Sn5ZnS3Se3 (R3)
functional: r²SCAN+rVV10+SOC
volume: 30.2 Å³/atom

Ba3In2As3P (C2), under an applied pressure of 3 GPa
functional: DFT-PBEsol
remark: without LO-TO splitting
top optical phonon: 317 cm-1

Nb3Ru (P4/mmm)
functional: DFT-r2SCAN
remark: without LO-TO splitting
top optical phonon: 242 cm-1

kesterite-type MgCu2SnSe4, applied [110]–[001] shear of +3%
functional: B3LYP
calculated smallest direct gap: 1.207 eV

LiRuF6 (R-3)
functional: DFT (LDA)
net moment: 0.38 μB/atom

Fe3PtNi2 (Cmmm)
functional: DFT-PBEsol
density of states within about 0.2 eV of the Fermi level: 0.621 states/eV per atom
spin polarisation near the Fermi level: -37.66 %
shear modulus (Hill average): 105.1 GPa
Young's modulus (Hill average): 272.2 GPa
largest spin moment on one atom: 2.739 μB
Poisson's ratio (Hill average): 0.295

NaNO2 (Amm2)
functional: DFT-r2SCAN
volume: 12.8 Å³/atom
experiment: NaNO2 (Imm2): volume = 13.92 Å³/atom (diffraction)

Al2Te5 (Cmc2_1), ε_biax = -1% in the (001) plane
functional: rVV10
lowest optical phonon at the zone centre (negative if imaginary): 19.16 cm⁻¹

BaSrLu2Se6 (Cm)
functional: r²SCAN+D3(BJ)
mean electronic relative permittivity: 5.882
long-wavelength refractive index (mean over directions): 2.425

Ta3Ni2 (I4/mmm)
functional: DFT-HSE06
energy of formation: -0.17 eV/atom

scrutinyite (PbO2), uniaxial strain ∥ [100]: -0.5%
functional: DFT-HSE06
volume: 13.5 Å³/atom
experiment: unstrained PbO2 (Pbcn): volume = 13.49 Å³/atom (diffraction)

Al2ZrN2 (R-3m)
functional: r²SCAN+rVV10
calculated band gap: 0.00 eV